Calculated properties

We ran GGA-PBEsol on Rh3GaGe2 [P6/mmm] and found that its E_form is -0.48 eV/atom. When SbOBr [P4/nmm] (+3% biaxial strain in the (001) plane) is calculated with HSE06+D3, the electron effective mass m* is 0.34 m_e. We ran PET-OMAD-S (machine-learned potential) on Zn3HgSSe3 [Pm] and found that its incompressibility is 61 GPa. When NdGaO3 [No. 62] ((001)-plane biaxial strain: +3%) is calculated with GGA-PBEsol, the maximum site-projected spin moment is 2.831 μB, the strain energy per atom is 14.93 meV per atom and the average in-plane stress (tensile positive) is 6.940 GPa. In experiments on unstrained NdGaO3 (Pnma), the ordered moment is 1.1 μB (for Nd, powder neutron diffraction). When Pt3Al [No. 59] is calculated with GGA-PBEsol, the mean density of states in a window of roughly ±0.2 eV centred on E_F is 0.853 states/eV per atom. We ran PET-OMat-S (machine-learned potential) on In3Al2P3As2 [Cm] and found that its Debye temperature (elastic) is 320.1 K. We ran r²SCAN on BiTlSeTe [No. 187] and found that its computed minimum vertical band gap is 0.871 eV. We ran GGA-PBEsol on Sc2Ni2Zn [No. 71] ((010)-plane biaxial strain: -2.25%) and found that its volume is 15.0 Å3/atom. We ran r2SCAN+D3(BJ) on VMoS3Se [No. 156] and found that its E_form is -1.00 eV/atom. When Mn16SnGe [No. 12] (ε_[010] = +3.6%, uniaxial) is calculated with HSE, the strain energy per atom is 7.646 meV per atom and the tension-positive uniaxial stress is 5.740 GPa. We ran HSE on Cu2CdGeS3Se [Cm] (remark: doubtful: two programs disagree under PBEsol) and found that its directional harmonic mean hole mass ⟨1/m_h*⟩⁻¹ is 0.457 m_e. When YCuSTe [No. 14] (applied [010]–[100] shear of +0.75%) is calculated with r2SCAN-L, the computed bandgap energy is 0.71 eV. We ran PET-MAD-S 1.6 (machine-learned potential) on Ba3Ag2Sb4 [C2/m] (remark: without LO-TO splitting) and found that its highest phonon wavenumber at q = 0 (without LO–TO splitting) is 152 1/cm. When Ga5H9 [No. 107] (external pressure of 2 GPa) is calculated with rev-vdW-DF2, the volume is 13.7 Å3/atom. We ran BEEF-vdW on Hf3C2Sb [No. 194] ((0001)-plane biaxial strain: +0.75%) and found that its volume is 15.9 Å3/atom. We ran PET-OMAD-S+D3(BJ) (machine-learned potential) on YAuO2 [P63/mmc] and found that its volume is 15.8 Å3/atom. When YRh2GaGe [No. 129] is calculated with SCAN (remark: doubtful: it includes the strain energy of another functional's geometry), the E_form is -1.02 eV/atom. When ZnHfO3 [No. 148] is calculated with GGA-PBEsol, the wavenumber of the lowest-lying optical phonon at the Brillouin zone centre (negative if imaginary) is 108.3 1/cm, the average ε_∞ is 4.694, the mean long-wavelength refractive index is 2.167 and the refractive index difference n_e − n_o is -0.125. We ran PET-OMAD-S (machine-learned potential) on Au2Ag6Bi [Immm] and found that its volume is 18.1 Å3/atom. We ran GW (G₀W₀@PBEsol) on Sr2Sn3O8 [No. 12] and found that its computed minimum vertical band gap is 4.551 eV. We ran HSE on alpha-GaAgO2 [No. 166] and found that its computed bandgap energy is 2.03 eV. Measurements on it find an optical gap of 2.4 eV (powder, optical onset). When KGdTe2 [No. 166] (ε_[1-100] = +1.5%, uniaxial) is calculated with HSE, the magnetic moment per atom is 1.75 μB/atom. We ran r2SCAN+rVV10 on 2H-WTe2 [No. 194] and found that its median energy of optical transitions is 3.620 eV. We ran HSE on CdPt4PdSb [P4/mmm] and found that its mean density of states in a window of roughly ±0.2 eV centred on E_F is 0.252 states/eV per atom. We ran HSE on NaGaCl3Br [No. 8] (ε_[010] = -3.6%, uniaxial) and found that its computed bandgap energy is 5.33 eV. We ran r²SCAN on Cu2Cr3VS8 [No. 166] and found that its E_form is -0.94 eV/atom. When Ru [Fm-3m] is calculated with LDA, the mean density of states in a window of roughly ±0.2 eV centred on E_F is 1.067 states/eV per atom and the average v_F is 6.840 10⁵ m/s. We ran LDA on ZnSbAs [P3m1] (-4.5% biaxial strain in the (0001) plane, other dimensions held) and found that its mean density of states in a window of roughly ±0.2 eV centred on E_F is 0.334 states/eV per atom and its average v_F is 10.42 10⁵ m/s. When NaZrPO5 [C2/c] (+3.6% biaxial strain in the (001) plane, other dimensions held) is calculated with DD-r2SCANH, the onset of the high-absorption region (α ≥ 10/μm) is 7.807 eV, the optical reflectivity at a wavelength of 589 nm is 5.862 %, the refractive index at 589 nm is 1.639, the extinction coefficient k at 589 nm is 0.000, the refractive index at 193 nm is 1.854 and the extinction coefficient k at 193 nm is 0.000. When Zn8AlGa [C2/m] (-0.5% biaxial strain in the (001) plane) is calculated with r2SCAN+D4, the mean density of states in a window of roughly ±0.2 eV centred on E_F is 0.272 states/eV per atom, the strain energy per atom is 0.356 meV per atom and the average in-plane stress (tensile positive) is -0.704 GPa. We ran r²SCAN on WRu2Zn [P4/mmm] and found that its wavenumber of the lowest-lying optical phonon at the Brillouin zone centre (negative if imaginary) is 111.5 1/cm. When Pb3Cd2S5 [No. 139] ((100)-plane biaxial strain: +0.75%) is calculated with r2SCAN+rVV10, the volume is 24.1 Å3/atom.